Calculated properties

Formula	Space group	Case	Theory	Remark	Result	experimental value
Co2 Mo1 Rh1	P4/mmm	-	DFT (PBEsol)	-	mass density 10.87 g cm⁻³; average nearest-neighbour interatomic distance 2.567 Å; cell length a 3.673 Å; cell length c 3.586 Å; average distance from the Mo site to its 12 nearest neighbors 2.577 Å	-
rock-salt lanthanum monotelluride	-	-	r2SCAN meta-GGA	-	electronic DOS in a window of about ±0.2 eV centered on the Fermi energy 0.685 states/eV per atom; avg. Fermi velocity vF 6.586 10⁵ m/s; intraband plasma frequency ωp (isotropic average) 4.946 eV; ρ0λ averaged over transport directions 14.12 10⁻¹⁶ Ω m²	-
wurtzite indium mononitride	-	+0.5% uniaxial strain parallel to [0001]	DFT (PBE)	-	calculated Eg 0.0 eV	unstrained InN (P63mc): band gap = 0.7 eV (approximate)
Ga1 N4 Sc2 Y1	Cmmm	-	DFT (PBEsol)	-	incompressibility 195 GPa	-
cubic lanthanum(III) hydride	-	-	DFT (PBEsol)	-	VRH Poisson's ratio 0.342	-
rock-salt cadmium monosulfide	Fm3̄m	-	r²SCANh	-	calculated direct gap Eg,dir 3.146 eV	CdS (P63mc): band gap = 2.4 eV (295 K)
TiTaNb2C4	I-4m2	-	RPBE	-	calculated Eg 0.0 eV	-
hexagonal lanthanum sesquioxide	-	under an applied pressure of 2.5 GPa	DFT (PBEsol)	without LO-TO splitting	highest optical phonon frequency at Γ 447 1/cm	La2O3 (P-3m1) at ambient pressure: highest zone-centre phonon = 408 cm⁻¹ (single crystal, Raman spectroscopy)
ordered Cs₀.₅Rb₁.₅PdC₂	Cm	-	DFT (PBEsol)	-	mean separation ⟨d⟩ between rubidium and its 12 closest neighbors 3.517 Å; mean separation ⟨d⟩ between cesium and its 12 closest neighbors 3.559 Å	-
Ag1 Al1	Pmmn	-	WC	-	electronic DOS in a window of about ±0.2 eV centered on the Fermi energy 0.230 states/eV per atom; avg. Fermi velocity vF 9.285 10⁵ m/s	-
periclase (magnesium monoxide)	-	under an applied pressure of 3 GPa	DFT (PBEsol)	-	cell length a 4.185 Å; mass density 3.651 g cm⁻³; average nearest-neighbour interatomic distance 2.093 Å; minimum first-shell coordination distance d_min of Mg 2.093 Å; longest center-to-vertex distance in the Mg coordination polyhedron 2.093 Å; relative volume change -1.808 %	MgO (magnesia, Fm-3m) at ambient pressure: density = 3.58 g/cm³; MgO (periclase, Fm-3m) at ambient pressure: a = 4.211 Å (powder, from sulfate calcined at 1200-1500 C, 30 nm crystallites)
rock-salt ZrC	Fm-3m	-	DFT (PBEsol)	-	electronic DOS in a window of about ±0.2 eV centered on the Fermi energy 0.153 states/eV per atom; avg. Fermi velocity vF 5.603 10⁵ m/s; intraband plasma frequency ωp (isotropic average) 3.192 eV; ρ0λ averaged over transport directions 31.21 10⁻¹⁶ Ω m²	-
Ni3 S2 Sc2	R3̄m	-	DFT (PBEsol)	-	lowest optical phonon frequency at Γ (imaginary shown as negative) -40.59 1/cm	-
α-elemental tin	-	biaxially strained by -0.5% in the (001) plane	r2SCAN meta-GGA	-	electronic DOS in a window of about ±0.2 eV centered on the Fermi energy 0.029 states/eV per atom; strain energy 0.382 meV per atom; mean in-plane stress σ∥ (positive = tensile) -0.342 GPa	-
C1 Mo1 Ti1	I4₁md	-	DFT (PBEsol)	-	intrinsic resistivity at 300 K 74 micro-ohm cm	-
MgGeN₂ (magnesium germanium nitride)	R3m	biaxially strained by -1.5% in the (0001) plane	DFT (PBEsol)	-	C44 48.11 GPa; strain energy 6.046 meV per atom; mean in-plane stress σ∥ (positive = tensile) -5.291 GPa; VRH Poisson's ratio 0.299; isotropic aggregate VP 7.466 km/s; polycrystalline shear wave velocity 3.995 km/s	-
wurtzite SiGe	P63mc	-2.4% biaxial strain in the (0001) plane	DFT (PBE)	-	harmonic average of the effective mass of holes over crystal directions 0.190 m0	-
Al1 C1 Nb1 P1	P3m1	-	AM05	-	electronic DOS in a window of about ±0.2 eV centered on the Fermi energy 0.348 states/eV per atom; avg. Fermi velocity vF 5.378 10⁵ m/s	-
cubic perovskite CsHgF3	Pm-3m	-	r2SCAN meta-GGA	doubtful	harmonic average of the effective mass of holes over crystal directions 0.861 m0	-
ordered K₀.₂₅Na₀.₇₅Cl	Pm3̄m	-	PET-OMAD-S (machine-learned potential)	-	volume 25 A^3/atom	-
Ag1 Au1 In1 Sn1	P3m1	-	PET-MAD-S 1.6 (machine-learned potential)	-	incompressibility 66 GPa	-
MgZnSSe	Pmm2	+2.4% biaxial strain in the (010) plane	DFT (PBEsol)	-	electron effective mass 0.17 m0	-
rock-salt SrSe	Fm-3m	-	PBE0	-	calculated Eg 4.1 eV	band gap = 3.81 eV (NaCl type, single crystal, 2 K, indirect, X conduction band to Gamma valence band)
Ca2 I1 P1	R3̄m	-	PET-OMAD-S (machine-learned potential)	-	C44 19.06 GPa; VRH Poisson's ratio 0.240; isotropic aggregate VP 4.233 km/s; polycrystalline shear wave velocity 2.475 km/s; ΘD (elastic) 267.4 K	-